DFT results

CaRh3Cu2 (P6/mmm)
functional: r²SCAN
remark: metallic, and in good metals electrons carry most of the heat
ratio of bulk modulus to shear modulus: 2.36
vl: 5.25 km/s
shear sound velocity: 2.74 km/s
mean sound velocity vm: 3.06 km/s
θ_Debye: 361 K
κL,min: 0.94 W/m·K

In3 Te4 (C2/m, monoclinic)
functional: r²SCAN+rVV10
color coordinate L*: 69
CIELAB red-green coordinate a*: 1
yellowness (b*): 0.00
C*: 1

Ge1 Hg2 S4 (I-4, tetragonal)
functional: r²SCAN shifted to the HSE06 gap
real part of the refractive index at 589 nm with the electric field perpendicular to c: 3.02
refractive index for 589 nm light polarised parallel to the c-axis: 2.93

Ba1 S3 Sn2 (Pm, monoclinic)
functional: r²SCAN+rVV10
electron effective mass mn* (density of states): 0.49 mₑ
effective density of states for electrons at T = 300 K: 8.5e+18 cm^-3
energy difference between the first and second conduction bands: 0.23 eV
hole eff. mass: 0.55 mₑ
density-of-states mass md* for holes: 0.56 mₑ
effective density of states for holes at T = 300 K: 1.1e+19 cm^-3

C5H8N4O6 (P-1)
functional: HSE06
calculated Eg^dir: 3.19 eV
calculated band gap in the presence of spin-orbit coupling: 3.17 eV

Cu4 La1 Pd1 (F-43m, cubic)
functional: r²SCAN
La-5d N(EF) per eV per La atom: 1.48
La-4f N(EF) per eV per La atom: 0.093
Pd-4d N(EF) per eV per Pd atom: 0.14
Cu-3d N(EF) per eV per Cu atom: 0.16

Ca2CuIn3 (Cm)
functional: r²SCAN
electronic DOS at the Fermi energy: 0.42 per eV per atom

hexagonal MnSb
functional: r²SCAN
hyperbolic window width: 0.00 eV
average interband ε₂ between 800 and 2500 nm: 36

B1 Ca1 Pd2 Pt1 (P4/mmm, tetragonal)
functional: r²SCAN
ΔEf: -0.64 eV atom⁻¹

As3 Na1 Zn4 (R-3m, rhombohedral)
functional: r²SCAN
VB1–VB2 splitting: 0.00 eV

Pt1 Ru1 Ti1 Zn1 (F-43m, cubic)
functional: r²SCAN
ħω_p: 2.00 eV
vF,rms: 4.99 ×10⁵ m/s
ρ0 × λ: 63.6 ×10⁻¹⁶ Ω m²

Al1 Na3 S3 (P21/c, monoclinic)
functional: r²SCAN
hole effective mass mh* at 12° to the [101] axis: 3.0 mₑ
hole mass along the b-axis: 7.7 mₑ
hole effective mass mh* at 20° to the [10−1] axis: 11 mₑ

Sr2Cu2Zn3 (C2/m)
functional: r²SCAN
Vzz(Sr): -7.37 ×10²¹ V/m²
asymmetry parameter of the electric field gradient at Sr: 0.80
Sr quadrupolar coupling magnitude: 54.3 MHz
highest Sr NQR frequency: 8.57 MHz
Vzz(Cu): 4.97 ×10²¹ V/m²
asymmetry parameter of the electric field gradient at Cu: 0.28

rock-salt SrSe (Fm-3m, cubic)
functional: r²SCAN+rVV10
incompressibility: 47 GPa
measured: bulk modulus = 45.2 GPa (powder)

Cs1 H2 Pd1 (Cmcm, orthorhombic)
functional: r²SCAN
stiffness coefficient c44: 2.0 GPa
stiffness coefficient c55: 1.3 GPa
stiffness coefficient c66: 3.1 GPa

IrIn6Bi2 (Amm2)
functional: r²SCAN+rVV10
remark: metallic, and in good metals electrons carry most of the heat
ratio of bulk modulus to shear modulus: 3.45
vl: 3.06 km/s
shear sound velocity: 1.40 km/s
mean sound velocity vm: 1.58 km/s
θ_Debye: 160 K
κL,min: 0.38 W/m·K

Co3 Cu1 Sc2 (R-3m, rhombohedral)
functional: r²SCAN
3d orbital population per Sc atom (occupied states): 2.0
Sc 3d-band center vs. EF (occupied states): -2.24 eV
3d orbital population per Co atom (occupied states): 7.8
Co 3d-band center vs. EF (occupied states): -2.55 eV
3d orbital population per Cu atom (occupied states): 9.7
Cu 3d-band center vs. EF (occupied states): -3.64 eV

B2 O6 Sr1 Th1 (R-3, rhombohedral)
functional: r²SCAN shifted to the HSE06 gap
direct-transition absorption onset at α = 1 × 10⁴ cm⁻¹: 6.67 eV
calculated energy difference ΔE (absorption onset minus band gap): 0.29 eV
direct-transition absorption onset at α = 10 × 10⁴ cm⁻¹: 7.23 eV
α_direct at λ = 589 nm: 0.00 per μm
η_max of an ideal 0.5 μm thick solar cell (direct transitions only): 0.0 %

C3 Cr2 Hf2 (C2/m, monoclinic)
functional: r²SCAN
incompressibility: 190 GPa

Co1 La2 N1 Zn1 (P4/mmm, tetragonal)
functional: r²SCAN
calculated band-gap energy: 0.00 eV

Na4Pd3RhO8 (C2/m)
functional: r²SCAN
saturation magnetization: 0.062 T
spin polarization at EF: -100 %

Ba2 Np1 Rb3 S6 (C2/m, monoclinic)
functional: r²SCAN+rVV10
energy separation to the next valence band of the same spin: 0.25 eV

Nb1 Ru6 V5 (Cmmm, orthorhombic)
functional: r²SCAN
saturation magnetization: 0.34 T
spin polarization at EF: 71 %

La2 O5 Se2 Zr2 (I4/mmm, tetragonal)
functional: r²SCAN shifted to the HSE06 gap
real part of the refractive index at 589 nm with the electric field perpendicular to c: 2.40
refractive index for 589 nm light polarised parallel to the c-axis: 2.37